Formula; Space group; System; Functional; Remark; Result; observed
Cr₂NiB₂; Immm; -; r2SCAN meta-GGA; -; formation energy per atom -0.3 eV per atom; -
TiCl₂; Fmm2; -; rVV10; -; volume 20 Å³ per atom; -
Pt₃IrGe₄; C2/m; -; AM05; -; electronic DOS in a window of about ±0.2 eV centered on the Fermi energy 0.333 states/eV per atom; -
Si₃GeC₄; Amm2; pressurized to 3 GPa; r2SCAN0; -; volume 11 Å³ per atom; -
ScNbZn₄; F4̄3m; -; PET-OMat-S (machine-learned potential); -; formation energy per atom -0.2 eV per atom; -
AgAuSnO₂; C2/c; -; MACE-MPA-0 (machine-learned potential); -; formation energy per atom -0.7 eV per atom; -
Sr₂Ni₃ZnGa₄; P4̄m2; -; PET-OMat-S (machine-learned potential); -; "C44 24.98 GPa; isotropic Poisson ratio (VRH) 0.371; aggregate compressional wave velocity VP 3.953 km/s; transverse acoustic velocity vT in polycrystalline form 1.789 km/s; θD from elastic constants 226.3 K"; -
PbMn₂Cl₆; P3̄1m; ε = +2% along [0001], all other strain components zero; DFT-LDA; -; "maximum atom-resolved spin moment 4.260 Bohr magnetons; magnetocrystalline anisotropy energy E_MCA (positive favors an easy axis) -0.051 meV per atom; magnetocrystalline anisotropy constant K (K > 0 for an easy axis) -0.322 MJ/m³; mL (most magnetic element) 0.009 Bohr magnetons"; -
HfPtSe₃Te; Cm; pressurized to 1.5 GPa; rev-vdW-DF2; -; electronic DOS in a window of about ±0.2 eV centered on the Fermi energy 0.273 states/eV per atom; -
VHf₂TaSi₄; Pmmm; pressurized to 12 GPa; r2SCAN meta-GGA; -; volume 15 Å³ per atom; -
PdNiGe₂; P2₁/m; ε = -3.6% along [001], all other strain components zero; TASK; -; electronic DOS in a window of about ±0.2 eV centered on the Fermi energy 0.276 states/eV per atom; -
KIrTe2; R-3m; -; HSE06 hybrid DFT; -; "C33 53.35 GPa; C44 19.71 GPa; isotropic Poisson ratio (VRH) 0.264; aggregate compressional wave velocity VP 3.442 km/s; transverse acoustic velocity vT in polycrystalline form 1.949 km/s; θD from elastic constants 212.3 K"; -
Cu₈SnGe; P422; -; HSE06 hybrid DFT; -; electronic DOS in a window of about ±0.2 eV centered on the Fermi energy 0.169 states/eV per atom; -
CrVNbN₃; I4mm; same cell size and shape as CrTiNbN₃; DFT (PBEsol); doubtful; net magnetic moment μ 0.2 μB per atom; -
MgCd₂Hg₂Te₅; Imm2; -; r2SCAN meta-GGA; -; directionally averaged hole effective mass (harmonic mean) 0.168 m_e; -
Mg₄Mo₂N; I4/mmm; -; r2SCAN meta-GGA; -; "theoretical density 4.163 g/cm3; mean distance to the closest neighbouring atom 2.197 angstrom; unit-cell edge length a 3.761 angstrom; c 17.10 angstrom; ⟨dNN⟩ (Mo site, 9-fold coordination) 2.947 angstrom"; -
In₂B₂N₃P; Imm2; -; PET-OMat-S (machine-learned potential); without LO-TO splitting; highest Γ-point phonon frequency 1327 cm⁻¹; -
WSnTe₄; Cm; -; r2SCAN+rVV10; -; ⟨dNN⟩ (Sn site, 8-fold coordination) 3.057 angstrom; -
Hf₂RePt; P4/mmm; -; RPA@r2SCAN; -; formation energy per atom -0.8 eV per atom; -
PtCd₃; I4/mmm; -; DFT (PBEsol); -; "electronic DOS in a window of about ±0.2 eV centered on the Fermi energy 0.289 states/eV per atom; ⟨vF⟩ 10.04 10⁵ m/s; Voigt–Reuss–Hill shear modulus 34.28 GPa; Young's modulus (Voigt–Reuss–Hill average) 93.70 GPa; C11 142.2 GPa; C12 115.5 GPa"; -
In₅B₂P₅As₂; Imm2; -; DFT (PBEsol); -; formation energy per atom 0.1 eV per atom; -
TlPbGeO₃F; P6̄m2; -; AM05; doubtful: it includes the strain energy of another functional's geometry; formation energy per atom -1.2 eV per atom; -
tetradymite Bi₂STe₂; -; -; r2SCAN+rVV10; -; volume 32 Å³ per atom; volume = 32.29 Å³/atom (diffraction)
hafnon (HfSiO₄); -; biaxially strained by +0.5% in the (001) plane; rev-vdW-DF2; -; theoretical energy gap 5.4 eV; unstrained HfSiO4 (amorphous): band gap = 6.0 eV